First-principles data

Sc$_{5}$AlN$_{6}$ (space group P2/m, monoclinic), Mg dopant on a Sc site (MgSc) (site 3 of 3), Mg doping level: 10%
functional: DFT (r2SCAN)
calculated widest gap near the Fermi level: 0.802 eV
calculated gap between filled and empty levels: 0.000 eV

CrTaSe$_{4}$ (space group Pmn2$_{1}$, orthorhombic)
functional: MS2
density of states within about 0.4 eV of the Fermi level: 0.248 states/eV per atom
spin polarisation near the Fermi level: 6.54 %
largest spin moment on one atom: 2.591 μB

InGaAl2Sb4 (space group P222)
functional: MACE-MPA-0 (machine-learned potential)
energy of formation: 0.04 eV/atom

InGa$_{2}$Al$_{3}$As$_{6}$ (space group Pm, monoclinic), neutral vacant As site (VAs) (site 5 of 6), simulation box of 24 atoms
functional: DFT (PBEsol)
mean outward shift of the defect site's first shell of neighbours: -0.215 Å
largest shift of a host atom: 0.516 Å

B27 TiSi(100), 9.8-Å-thick slab
functional: DFT (LDA)
remark: doubtful: it includes the strain energy of another functional's geometry
surface energy: 2.61 J/m2

Co2GaAl (space group P4/mmm), (110) surface, 8.1 Å film
functional: DFT (PBE)
mean distance to the nearest neighbour: 2.450 Å
distance between the film's outermost nuclei: 6.569 Å
shortest distance between two atoms: 2.407 Å

HgZnTeSe (space group P3m1, trigonal)
functional: DFT (PBE)
bulk modulus: 40 GPa

InGaS$_{3}$(11$\bar{2}$0) (space group R3c, rhombohedral), 6.4-Å-thick slab
functional: DFT (r2SCAN)
surface energy: 0.37 J/m2

CSi$_{7}$ (space group P1, triclinic), neutral C-on-Si antisite (CSi) (site 7 of 7), 32-atom supercell, -0.75% in-plane biaxial strain, (001)-oriented in the ordered crystal's frame
functional: DFT (LDA)
density of states within about 0.4 eV of the Fermi level: 0.084 states/eV per atom

2H-BaMnO$_{3}$ (space group P6$_{3}$/mmc, hexagonal)
functional: AM05
largest spin moment on one atom: 2.590 μB
experimental value: ordered moment = 1.31 μB (for Mn, 1.7 K, neutron powder diffraction)

TiMoC$_{2}$(11$\bar{2}$0) (space group R$\bar{3}$m, rhombohedral), 9.1-Å-thick slab
functional: WC
remark: doubtful: it includes the strain energy of another functional's geometry
surface energy: 3.27 J/m2

TlTaS$_{3}$(010) (space group Pnma, orthorhombic), 5.2-Å-thick slab
functional: DFT (r2SCAN)
ionization energy: 6.46 eV